{"compound": "Mg5CdSe6", "space_group": "C2/m", "method": "HSE", "volume [Å^3/atom]": 20.8}
{"compound": "Mg2Ni3As", "space_group": "P63/mmc", "system": "(10-10) surface, 12.9 Å film", "method": "r²SCAN", "surface energy per unit area [J/m^2]": 1.61}
{"compound": "monoclinic LaSeO₃F(010) surface", "space_group": "P2₁/m", "system": "14.7-Å-thick slab", "method": "HSE12s", "remark": "doubtful: the cells may differ in a second way, such as a distortion that only some of them made, so their differences needn't come from the stated change", "theoretical E_g^dir [eV]": 5.788}
{"compound": "Ti2NbP", "space_group": "Cmcm", "method": "HSE", "density of states N(E) averaged over approximately E_F ± 0.4 eV [states/eV per atom]": 0.506, "G_VRH [GPa]": 99.00, "Hill Young's modulus E_H [GPa]": 251.8, "max. Γ phonon freq. (computed cell) [cm⁻¹]": 426.1, "Poisson's ratio ν_H in the Hill approximation": 0.271, "longitudinal wave velocity of the polycrystalline aggregate [km s⁻¹]": 7.287}
{"compound": "tetragonal MgTiCuIn(110) surface", "space_group": "P4mm", "system": "10.7-Å-thick slab", "method": "r²SCAN", "surface energy per unit area [J/m^2]": 1.20}
{"compound": "tetragonal CaMnRuSi₂(100) surface", "space_group": "I4̄m2", "system": "6.0-Å-thick slab", "method": "GGA-PBEsol", "surface energy per unit area [J/m^2]": 1.96}
{"compound": "cubic La₃TlC", "space_group": "Pm3̄m", "system": "point defect Laᵢ⁰, cell size N_atoms = 35", "method": "GGA-PBEsol", "density of states N(E) averaged over approximately E_F ± 0.4 eV [states/eV per atom]": 0.699}
{"compound": "monoclinic Ti₂Mo₃Si₄", "space_group": "P2₁/c", "method": "GGA-PBEsol", "heat of formation [eV/atom]": -0.63}
{"compound": "TaWCN", "space_group": "P-6m2", "method": "PET-OMAD-S (machine-learned potential)", "volume [Å^3/atom]": 10.6}
{"compound": "orthorhombic LaScO₃", "system": "point defect P_O (5-fold site), doped with 8.33% phosphorus", "experiment": "undoped LaScO3 (Pnma): band gap = 6.0 eV (onset of optical conductivity)", "method": "B3LYP", "theoretical maximum bandgap in the neighbourhood of the Fermi energy [eV]": 1.930, "theoretical energy of the lowest unoccupied state relative to the highest occupied state [eV]": 1.523, "net spin magnetization integrated over the cell [μB]": 1, "largest local spin magnetic moment μ_spin [μB]": 0.480}
{"compound": "cubic V₂Mo", "space_group": "Fd3̄m", "system": "neutral vanadium-on-Mo antisite, cell size N_atoms = 24", "method": "rSCAN", "density of states N(E) averaged over approximately E_F ± 0.4 eV [states/eV per atom]": 0.676}
{"compound": "monoclinic HfWTi₂O₈", "space_group": "C2/m", "system": "point defect W_Ti⁰, 36-atom supercell, elemental reference states", "method": "HSE", "remark": "doubtful: it includes the strain energy of another functional's geometry", "formation energy E_f [eV]": 4.56}
{"compound": "rhombohedral InFeB₂O₆", "space_group": "R3̄", "system": "point defect Hg_In, 1/7 substitution", "method": "TM", "remark": "not the ground state", "net spin magnetization integrated over the cell [μB]": 30, "largest local spin magnetic moment μ_spin [μB]": 4.019}
{"compound": "Ca4Zr3TaN8", "space_group": "R-3m", "system": "P substituting for N (next to 3 Ca and 3 Zr), 1 in 16", "method": "MACE-MPA-0 (machine-learned potential)", "ΔE_sub [eV]": 2.67}
{"compound": "tetragonal La₂HfRh₄Ge₃", "space_group": "P4̄m2", "method": "r²SCAN+SOC", "density of states N(E) averaged over approximately E_F ± 0.4 eV [states/eV per atom]": 0.547}
{"compound": "monoclinic GeS₂O₈", "space_group": "C2/m", "method": "optPBE-vdW", "theoretical maximum bandgap in the neighbourhood of the Fermi energy [eV]": 3.838, "theoretical energy of the lowest unoccupied state relative to the highest occupied state [eV]": 3.838}
{"compound": "tetragonal Ba₂Mg₄Sn₃Sb", "space_group": "P4̄m2", "system": "point defect Sb_Mg⁰ (site 1 of 3), 40-atom supercell, elemental reference states", "method": "optB88-vdW", "remark": "doubtful: it includes the strain energy of another functional's geometry", "formation energy E_f [eV]": 1.00}
{"compound": "triclinic Au₄C₆Se₅S", "space_group": "P1", "method": "GGA-PBEsol", "theoretical density [g cm⁻³]": 7.094, "mean nearest-neighbor separation [Å]": 1.843, "unit-cell edge length a [Å]": 4.455, "b-axis lattice constant [Å]": 8.568, "c-axis lattice parameter [Å]": 9.134, "mean nearest-neighbour distance of S [Å]": 1.781}
{"compound": "tetragonal Ta₄CoP", "space_group": "P4/mcc", "method": "HSEsol", "density of states N(E) averaged over approximately E_F ± 0.4 eV [states/eV per atom]": 0.436}
{"compound": "cubic Cs₂TiF₆(110) surface", "space_group": "Fm3̄m", "system": "6.4-Å-thick slab", "method": "HISS+SOC", "remark": "doubtful: it includes the strain energy of another functional's geometry", "surface energy per unit area [J/m^2]": 0.12}
{"compound": "hexagonal MgMoN₂", "space_group": "P6₃/mmc", "system": "point defect Sn_Mg, 1/8 substitution", "method": "LDA", "remark": "doubtful: it includes the strain energy of another functional's geometry", "ΔE_sub [eV]": 5.88}
{"compound": "orthorhombic CsNa₂H₂F(010) surface", "space_group": "Immm", "system": "11.5-Å-thick slab", "method": "HISS+SOC", "E_vac − E_VBM [eV]": 4.80}
{"compound": "Bi3Te2S", "space_group": "P-3m1", "system": "Ru substituting for Bi (next to 3 S), 1 in 18", "method": "rVV10", "remark": "doubtful", "ΔE_sub [eV]": 1.19}
{"compound": "orthorhombic VMo₁₁", "space_group": "Immm", "method": "GGA-PBEsol", "lowest optical-branch frequency at the BZ center (negative for an imaginary mode) [cm⁻¹]": 147.1}